* Cs3Hg2Br5Cl2 in I4/mmm, No. 139: HSE06 hybrid DFT calculated band gap 0.69 eV
* Rb2BaCaBr6 in P21/c, No. 14: r2SCAN+rVV10 minimum calcium–bromine bond distance d_min 2.87 Å, minimum barium–bromine bond distance d_min 3.16 Å, minimum rubidium–bromine bond distance d_min 3.40 Å
* Sc(IO3)3 (scandium iodate) in R-3, No. 148: r2SCAN+rVV10 single-crystal elastic constant C11 91.5 GPa, single-crystal elastic constant C12 30.8 GPa, single-crystal elastic constant C13 22.4 GPa, single-crystal elastic constant C33 56.0 GPa, single-crystal elastic constant C44 21.2 GPa, single-crystal elastic constant C14 -2.1 GPa
* U2Ir2In in P4/mbm, No. 127: r2SCAN meta-GGA product of resistivity and electron mean free path along the least favourable axis 31.7 ×10⁻¹⁶ Ω m²
* MgAl2Te3Se in P1: r2SCAN+rVV10 single-crystal elastic constant C44 27.5 GPa, single-crystal elastic constant C55 27.6 GPa, single-crystal elastic constant C66 22.5 GPa, single-crystal elastic constant C14 1.3 GPa, single-crystal elastic constant C15 -3.8 GPa, single-crystal elastic constant C16 3.3 GPa
* ScMgZrIr in F-43m: r2SCAN meta-GGA average Bader volume of Sc 11.2 Å^3, average Bader volume of Mg 6.7 Å^3, average Bader volume of Zr 16.7 Å^3, average Bader volume of Ir 40.6 Å^3
* BaEr2CoO5 in Pnma, No. 62: r2SCAN+U volume per atom 13.4 Å3/atom [experiment: volume 13.63 Å³/atom (diffraction)]
* CsRbIn2I6 in R3: r2SCAN+rVV10 heat of formation -1.05 eV/atom
* KCaMnCl6 in C2/c, No. 15: r2SCAN+U+rVV10 average Bader volume of K 21.6 Å^3, average Bader volume of Ca 13.2 Å^3, average Bader volume of Mn 9.5 Å^3, average Bader volume of Cl 33.9 Å^3
* Cu10Mn2Sb4S13 in I-42m, No. 121: r2SCAN meta-GGA Sb quadrupolar coupling magnitude 333 MHz, highest Sb NQR frequency 98.6 MHz
* Y6MgAg5 in Immm, No. 71: r2SCAN meta-GGA heat of formation -0.28 eV/atom
* C10H16ClNO4 in P21/m: r2SCAN+rVV10 Cl quadrupolar coupling magnitude 1.55 MHz, highest Cl NQR frequency 0.778 MHz
* LiAmTiO4 in P4/nmm: r2SCAN meta-GGA saturation magnetisation μ_0M_s 0.84 T, electron spin polarisation at ε_F 100 %
* MnInF3 in Ama2, No. 40: r2SCAN+U first-order pressure coefficient of the electronic gap -143 meV/GPa, calculated hydrostatic deformation potential of the gap (dE_g/dlnV) 1.76 eV, calculated direct band gap deformation potential ∂E_g,dir/∂ln V 0.04 eV, relative change in magnetic moment per unit volumetric strain, (dM/M)/(dV/V) 0.01, bulk modulus under hydrostatic loading 12.3 GPa
* YAgAu2Ga2 in P-3m1, No. 164: r2SCAN meta-GGA single-crystal elastic constant C11 178 GPa, single-crystal elastic constant C12 93.1 GPa, single-crystal elastic constant C13 80.8 GPa, single-crystal elastic constant C33 92.8 GPa, single-crystal elastic constant C44 30.9 GPa, single-crystal elastic constant C14 7.0 GPa
* SrAlSb in Pnma, No. 62: r2SCAN+rVV10 3p orbital population per Al atom (occupied states) 2.2, 5s orbital population per Sb atom (occupied states) 1.6, occupied Sb 5s band centre relative to E_F -9.66 eV, 5p orbital population per Sb atom (occupied states) 4.3, occupied Sb 5p band centre relative to E_F -2.55 eV
* Ba2RhTaO6 in Fm-3m: r2SCAN meta-GGA volume per atom 13.3 Å3/atom
* Sr3Ce2ZrN6 in C2/m, No. 12: r2SCAN meta-GGA mean atoms-in-molecules (AIM) charge on Sr 1.42 e, mean atoms-in-molecules (AIM) charge on Ce 1.99 e, mean atoms-in-molecules (AIM) charge on Zr 2.30 e, mean atoms-in-molecules (AIM) charge on N -1.76 e
* schmitterite (uranyl tellurite): r2SCAN+rVV10 hole density-of-states effective mass 7.6 mₑ, 300 K effective density of valence-band states N_V 5.2e+20 cm^-3, VB1–VB2 splitting 0.00 eV
* Ba2OSe in Cmc21, No. 36: r2SCAN+rVV10 energy above hull (E_hull) 142 meV per atom, cohesive energy 4.97 eV/atom, mass per unit volume 4.83 g/cm^3
* LiCSO3F3 (lithium triflate) in P21/c, No. 14: HSE06 hybrid DFT calculated band gap 8.66 eV
* Sc3Hf5P8 in R-3m, No. 166: r2SCAN meta-GGA unscreened free-carrier plasma energy ħω_p 5.23 eV, minimum unscreened ħω_p over polarizations 5.11 eV, lowest plasmon energy 19.05 eV, solar absorptivity of the opaque material 47 %, light transmittance τ_v of a 10 nm layer 45 %, hyperbolic bandwidth 0.00 eV
* Sc2Se3 in C2/m: GW (G₀W₀@r2SCAN) calculated band gap 1.94 eV [experiment: Sc2Se3 (Fddd): band gap 2.13 eV]
* NaLiRhCl6 in P-31c, No. 163: HSE06 hybrid DFT magnitude of the largest Rh magnetic moment within atomic spheres 0.65 μB
* KMnVCl6 in P312, No. 149: r2SCAN+U+rVV10 shifted to the HSE06 gap calculated blueshift of the absorption onset from the bandgap 0.17 eV, absorption threshold for vertical transitions at α = 10 μm⁻¹ 4.72 eV, direct optical absorption coefficient α at λ = 589 nm 0.00 per μm, limiting efficiency of a 0.5-micrometre-thick solar cell based on the direct absorption spectrum 6.8 %
* BaAgPuO5 in C2/c, No. 15: r2SCAN+U heat of formation -2.21 eV/atom
* Na2TiV2Se6 in P-1, No. 2: r2SCAN meta-GGA 3d orbital population per Ti atom (occupied states) 2.6, Ti 3d-band center vs. VBM (occupied states) -2.98 eV, 3d orbital population per V atom (occupied states) 3.7, V 3d-band center vs. VBM (occupied states) -1.80 eV, 4p orbital population per Se atom (occupied states) 4.7, Se 4p-band center vs. VBM (occupied states) -3.00 eV
* Sc5HfAg4 in P4/mmm, No. 123: r2SCAN meta-GGA Im ε_inter at ħω = 3 eV 8.7, Im ε_inter at ħω = 5 eV 5.7
* ScNbSi2 in P2/c: r2SCAN meta-GGA volume per atom 16.3 Å3/atom
* Y8Ge3SbTe4 in R-3m, No. 166: r2SCAN+rVV10 average Bader volume of Y 16.7 Å^3, average Bader volume of Ge 36.2 Å^3, average Bader volume of Sb 40.2 Å^3, average Bader volume of Te 41.2 Å^3
* Ca2Pd2Sb in C2/c, No. 15: r2SCAN meta-GGA interband ε_2 averaged over 800–2500 nm 25
* Sc2Pt4GaSi in Amm2: r2SCAN meta-GGA product of resistivity and electron mean free path along the least favourable axis 38.8 ×10⁻¹⁶ Ω m²